Computed values

Within PBEsol, GaIn<sub>2</sub>As<sub>3</sub> (P3m1) is found to have an average volume per atom of 26.4 Å3/atom. Neutral Vac<sub>Cd</sub> in ZnCdO<sub>2</sub> (P-4m2) (32-atom supercell, -2.4% in-plane biaxial strain, (001)-oriented in the ordered crystal's frame, pure-element reservoirs) was studied in MACE-MPA-0 (machine-learned potential), where its ΔE<sub>f</sub> equals 3.46 eV. A sheet of 3R-MoS2 (R3m) (2 layers) was studied in PBE+D3(BJ) (remark: doubtful), where its CBM effective mass equals 0.49 m₀. Within PBEsol, macedonite (lead titanate) (+2% biaxial strain in the (001) plane) is found to have a computed max. energy gap near E<sub>F</sub> of 1.677 eV and a computed HOMO-LUMO gap of 1.677 eV. Te<sub>I</sub> in a sheet of NbS<sub>2</sub>I<sub>2</sub> (with 8.33% tellurium) was studied in r²SCAN, where its ionization energy equals 5.71 eV. Within PBEsol, TiSe<sub>2</sub>O<sub>6</sub> (P2<sub>1</sub>/c) is found to have an average volume per atom of 14.1 Å3/atom. In experiments on it, the volume is 13.75 Å³/atom (diffraction). Neutral Vac<sub>N</sub> in calcium nitride fluoride (R-3m) (28-atom cell, chemical potentials of the pure elements) was studied in LDA (remark: doubtful: it includes the strain energy of another functional's geometry), where its ΔE<sub>f</sub> equals 3.91 eV. Within AM05, a (100)-oriented surface of CuCo (C2/m) (16.2 Å slab) is found to have a magnetic moment per atom of 0.77 μB/atom. Pt<sub>2</sub>Pd<sub>2</sub>GeSi<sub>3</sub> (Pm) was studied in PBE, where its density of states within about 0.4 eV of the Fermi energy equals 0.288 states/eV per atom. Bi<sub>Ti</sub> in ZrTiSrBaO<sub>6</sub> (F-43m) (substitution level 1/4) was studied in PBEsol (remark: doubtful), where its net spin magnetisation per cell equals 0.406 μB and its maximum local spin moment equals 0.089 μB. Within PBE, a (10-11)-oriented surface of NiPd (R-3m) (7.0 Å slab) is found to have a density of states within about 0.2 eV of the Fermi energy of 1.698 states/eV per atom, a spin polarisation near the Fermi level of -69.04 % and a maximum local spin moment of 0.887 μB. Neutral Vac<sub>In</sub> in spinel cadmium indate (Fd-3m) (28-atom supercell) was studied in PBE, where its mean radial shift ⟨Δr⟩ of the defect's first neighbours (negative if inward) equals 0.250 angstrom and its displacement d<sub>max</sub> of the most displaced host atom equals 0.274 angstrom. The (010) surface of Al4P3As (Cm) (3.9 Å film) was studied in PBEsol, where its specific surface energy equals 0.76 J m⁻². Within PBE, a neutral Ge vacancy (site 5 of 5) in Ge5Si3 (P3m1) (32-atom cell) is found to have a mean radial shift ⟨Δr⟩ of the defect's first neighbours (negative if inward) of -0.152 angstrom and a displacement d<sub>max</sub> of the most displaced host atom of 0.343 angstrom. Within PBE, Sr<sub>4</sub>Se<sub>3</sub>S (Pm-3m) is found to have a mean high-frequency relative permittivity of 5.051, a long-wavelength refractive index n<sub>∞</sub> averaged over polarisation directions of 2.247 and an extraordinary minus ordinary refractive index of 0.000. Within HSE06@PBE, InAlPAs (R3m) is found to have a computed minimum direct band gap of 1.271 eV.